DFT results

Formula	Symmetry	Case	measured	Theory	Remark	Result
tungsten(VI) oxytetrachloride (WOCl4)	I4	-	-	BLYP	the highest polar mode's	zone-center transverse-optic mode frequency ωTO 829 cm⁻¹
kosmochlor (NaCrSi2O6)	-	-	-	MS2	-	elastic stiffness coefficient c33 296 GPa; elastic stiffness coefficient c44 73.8 GPa; elastic stiffness coefficient c66 101 GPa
rutile-type nickel(II) fluoride	-	-	longitudinal speed of sound = 6.147 km/s (rutile, 300 K, isotropic Hill average from single-crystal elastic constants, ultrasonic pulse), transverse speed of sound = 3.088 km/s (rutile, 300 K, isotropic Hill average from single-crystal elastic constants, ultrasonic pulse), Debye temperature = 459 K (single crystal, from elastic constants)	vdW-DF3-opt2	-	sound velocity, longitudinal 5.91 km/s; transverse sound velocity vt 2.75 km/s; Debye temperature 400 K
D024 HfPd3	-	-	volume = 15.57 Å³/atom (diffraction)	BLYP	-	cell volume per atom 17 Å^3/atom
rocksalt chromium mononitride	-	-	CrN (Fm-3m): C11 = 540 GPa (film, X-ray diffraction strain analysis of a polycrystalline coating)	revPBE	in the listed cell's axes, as a mean over any domains of the calculated Pmmn structure	elastic stiffness coefficient c11 508 GPa; elastic stiffness coefficient c12 102 GPa; elastic stiffness coefficient c13 102 GPa; elastic stiffness coefficient c33 508 GPa; elastic stiffness coefficient c44 125 GPa; elastic stiffness coefficient c66 125 GPa
gadolinium orthoferrite (GdFeO3)	Pnma	-	-	RPBE	the highest of several in any direction	zone-center LO phonon frequency 522 cm⁻¹
ulexite (NaCaB5O6(OH)6·5H2O)	-	-	-	vdW-DF3-opt2	-	elastic stiffness coefficient c33 70.4 GPa; elastic stiffness coefficient c44 20.3 GPa; elastic stiffness coefficient c66 15.1 GPa
TbInO3	P63cm	on the r2SCAN structure	-	r²SCAN0	4f levels left out	calculated band gap Eg 4.5 eV
Cu3Au-type CrPt3	-	-	saturation moment per atom = 0.545 μB (Cu3Au type, 0 K, ordered state)	r2SCAN	in its own antiferromagnetic order	net spin moment 0.0 μ_B/atom
half-Heusler HfNiSn	F-43m	-	band gap = 0.49 eV (roughly, above 200 K, from the activation of conduction, on a single crystal)	HSEsol	-	calculated band gap Eg 0.5 eV
TmAu2	I4/mmm	-	a = 3.648, c = 8.9 Å (MoSi2 type)	optB88-vdW	-	a 3.694 angstrom; cell parameter along the c axis 8.972 angstrom
rhodochrosite (manganese(II) carbonate)	-	-	C33 = 133 GPa (Brillouin scattering), C44 = 44.5 GPa (Brillouin scattering), C66 = 66 GPa (Brillouin scattering)	BLYP	-	elastic stiffness coefficient c33 109 GPa; elastic stiffness coefficient c44 31.2 GPa; elastic stiffness coefficient c66 49.1 GPa
zinc-blende GaP	F-43m	-	bulk modulus = 88.3 GPa	r²SCAN+D4	-	bulk modulus 90 GPa
Pd2Ga	Pnma	-	formation enthalpy = -193 kJ/mol, or -0.667 eV per atom (give or take 0.021, by high-temperature direct synthesis calorimetry)	RPBE	-	heat of formation -0.6 eV atom⁻¹
β-LiAl	Fd-3m	-	formation enthalpy = -48.1 kJ/mol, or -0.249 eV/atom (298 K)	r²SCAN0	-	heat of formation -0.2 eV atom⁻¹
LuNiC2	Amm2	-	-	r²SCAN+D3	-	cell volume per atom 11 Å^3/atom
Ti4Ni2O	Fd-3m	-	-	AM05	-	site-resolved spin magnetic moment of Ti 0.00 μB; site-resolved spin magnetic moment of Ni 0.00 μB
MgB4	Pnma	-	volume = 9.04 Å³/atom (diffraction)	rev-vdW-DF2	-	cell volume per atom 9 Å^3/atom
rocksalt quicklime	-	r2SCAN-optimized structure	band gap = 6.9 eV (direct, optical)	HSE06	-	calculated band gap Eg 5.3 eV
cubic perovskite rubidium cobalt fluoride	-	-	-	r²SCAN+U, with HSE06's ε∞	-	highest phonon frequency as q → 0 including the nonanalytic term 476 cm⁻¹
hcp dysprosium	-	-	bulk modulus = 41.1 GPa (hexagonal, single crystal, 298 K, adiabatic, from single-crystal elastic constants, Voigt average)	LAK	-	bulk modulus 43 GPa
wakefieldite-(Nd) (neodymium vanadate)	-	-	-	SCAN	-	heat of formation -3.3 eV atom⁻¹
Ba4Ru3O10	Cmce	-	-	revPBE	-	isotropic shear modulus 35.7 GPa; isotropic Young's modulus 94.5 GPa; effective isotropic Poisson ratio 0.321; elastic stiffness coefficient c11 149 GPa; elastic stiffness coefficient c12 67.7 GPa; elastic stiffness coefficient c13 54.1 GPa
PrFe4P12	Im-3	-	-	r2SCAN	-	isotropic Young's modulus 309 GPa